Calculated properties

compound  space group  case  method  remark  result  lab value
CaCdPH  R-3m  same cell size and shape as CaZnPH  r²SCAN  -  lowest optical phonon frequency at Γ (imaginary shown as negative) 83.64 cm⁻¹  -
ordered Hf0.5Zr0.5O2  P-4m2  superlattice period 1 + 1  GGA-PBEsol  -  V/N 11.0 A^3/atom  -
AgLaO2  P63/mmc  -  r²SCAN  -  lowest optical phonon frequency at Γ (imaginary shown as negative) -49.23 cm⁻¹; orientationally averaged electronic relative permittivity εr,∞ 5.183; n∞ (orientational average) 2.277; optical anisotropy Δn (ne − no) -0.104  -
NiSi2  Pnnm  -  GGA-PBEsol  -  V/N 13.3 A^3/atom  NiSi2 (Fm-3m): volume = 13.17 Å³/atom (diffraction)
Mn2Fe2PdCo  P2/m  -  GGA-PBEsol  doubtful  V/N 11.0 A^3/atom  -
Ga2Al4N5P  P3m1  -  r²SCAN  -  unit cell dimension a 3.233 Å; unit cell dimension c 15.97 Å; crystallographic density Dx 4.003 g/cm^3; mean nearest-neighbour distance 1.935 Å  -
NbCu3  P4/nmm  -  PET-OMat-S (machine-learned potential)  -  lowest optical phonon frequency at Γ (imaginary shown as negative) 62.95 cm⁻¹  -
ordered AlP0.5Sb0.5  R3m  -  MS0  -  calculated lowest direct band-gap energy E_dir 1.181 eV  -
GaAlNSb  R3m  -  r²SCAN  -  crystallographic density Dx 5.179 g/cm^3; mean nearest-neighbour distance 2.125 Å; unit cell dimension a 3.125 Å; unit cell dimension c 52.86 Å; average Sb-site bond length (4 nearest neighbors) 3.029 Å  -
InAl4P4As  R3m  -2% uniaxial strain along [1-100]  HSE  -  calculated band gap 1.66 eV  -
AlB3As4  R3m  -  GFN1-xTB (tight binding)  -  V/N 15.0 A^3/atom  -
CsAlSe2  Ama2  -  vdW-DF-cx  doubtful: it includes the strain energy of another functional's geometry  formation enthalpy -1.16 eV per atom  -